## Ti2N2O (Cmc21)
PBEsol results
crystallographic density Dx: 2.849 g/cm3
mean nearest-neighbour distance: 1.845 Å
a-axis lattice constant: 10.03 Å
lattice parameter b: 5.982 Å
cell length c: 5.428 Å
mean distance d_avg of the 4 nearest atoms from the Ti site: 1.881 Å

## Sr2FeMnO6 (Fm-3m)
PBEsol results
crystallographic density Dx: 5.791 g/cm3
mean nearest-neighbour distance: 2.053 Å
a-axis lattice constant: 7.595 Å
mean distance d_avg of the 6 nearest atoms from the Mn site: 1.904 Å

## Mg2CdZn2S5 (Imm2)
r2SCAN results
crystallographic density Dx: 3.430 g/cm3
mean nearest-neighbour distance: 2.406 Å
a-axis lattice constant: 3.941 Å
lattice parameter b: 3.944 Å
cell length c: 28.16 Å
mean distance d_avg of the 4 nearest atoms from the S site: 2.424 Å

## MoSn2S3Se3 (P3m1)
rev-vdW-DF2 results
crystallographic density Dx: 5.449 g/cm3
mean nearest-neighbour distance: 2.596 Å
a-axis lattice constant: 3.619 Å
cell length c: 17.91 Å
mean distance d_avg of the 6 nearest atoms from the Mo site: 2.599 Å

## hafnium zirconate (R-3m)
r2SCAN results
crystallographic density Dx: 8.541 g/cm3
mean nearest-neighbour distance: 2.183 Å
a-axis lattice constant: 3.580 Å
cell length c: 17.54 Å
mean distance d_avg of the 8 nearest atoms from the Zr site: 2.200 Å

## HfTaMoC3 (P-3m1), P-3m1 order with 0% unlike pairs
r2SCAN results
crystallographic density Dx: 12.05 g/cm3
mean nearest-neighbour distance: 2.224 Å
a-axis lattice constant: 3.179 Å
cell length c: 15.48 Å

## CsOs2O6 (Fd-3m), +1.5% biaxial strain in the (001) plane
r2SCAN results
crystallographic density Dx: 7.511 g/cm3
mean nearest-neighbour distance: 2.059 Å
minimum distance from Os to its nearest neighbors: 1.919 Å
longest Os bond length in the first coordination shell: 1.936 Å
strain component in the direction normal to (001): -1.152 %

## YInGaAs3 (C2/m)
PBEsol results
crystallographic density Dx: 6.277 g/cm3
mean nearest-neighbour distance: 2.735 Å
a-axis lattice constant: 17.15 Å
lattice parameter b: 4.018 Å
cell length c: 7.846 Å
∠(a, c) of the conventional cell: 102.8 degrees

## RuCuCo (Imm2)
PBE results
crystallographic density Dx: 10.13 g/cm3
mean nearest-neighbour distance: 2.539 Å
a-axis lattice constant: 2.606 Å
lattice parameter b: 3.586 Å
cell length c: 7.845 Å
mean distance d_avg of the 12 nearest atoms from the Cu site: 2.592 Å

## Cs2NiO2 (I4/mmm)
PBEsol results
crystallographic density Dx: 4.665 g/cm3
mean nearest-neighbour distance: 2.219 Å
a-axis lattice constant: 4.353 Å
cell length c: 13.39 Å
mean distance d_avg of the 5 nearest atoms from the Cs site: 3.080 Å
measured: a = 4.407, c = 13.561 Å (298 K, powder X-ray diffraction)

## SbBr4 (Cmmm)
PBE+D3(BJ) results
crystallographic density Dx: 4.588 g/cm3
mean nearest-neighbour distance: 2.699 Å
a-axis lattice constant: 8.132 Å
lattice parameter b: 9.907 Å
cell length c: 3.965 Å
mean distance d_avg of the 2 nearest atoms from the Br site: 2.772 Å

## Cr2W3N5 (P-6m2)
PBE results
crystallographic density Dx: 12.56 g/cm3
mean nearest-neighbour distance: 2.127 Å
a-axis lattice constant: 2.823 Å
cell length c: 13.90 Å
mean distance d_avg of the 6 nearest atoms from the Cr site: 2.091 Å

## cubic diamond (carbon)
rev-vdW-DF2 results
crystallographic density Dx: 3.511 g/cm3
mean nearest-neighbour distance: 1.545 Å
a-axis lattice constant: 3.569 Å
minimum C–neighbor distance d_min: 1.545 Å
measured: density 3.5 g/cm³ (diamond, 300 K), a = 3.56 Å (diamond, 298 K)

## PdCu2Sn (P-6m2)
r2SCAN results
crystallographic density Dx: 8.709 g/cm3
mean nearest-neighbour distance: 2.496 Å
a-axis lattice constant: 4.000 Å
cell length c: 4.848 Å
mean distance d_avg of the 6 nearest atoms from the Pd site: 2.599 Å

## ScInAlN3 (P3m1), P3m1 order with 25% unlike pairs
r2SCAN results
crystallographic density Dx: 5.888 g/cm3
mean nearest-neighbour distance: 2.180 Å
a-axis lattice constant: 3.124 Å
cell length c: 30.53 Å

## YScIn2N4 (P2/m)
PBEsol results
crystallographic density Dx: 6.922 g/cm3
mean nearest-neighbour distance: 2.300 Å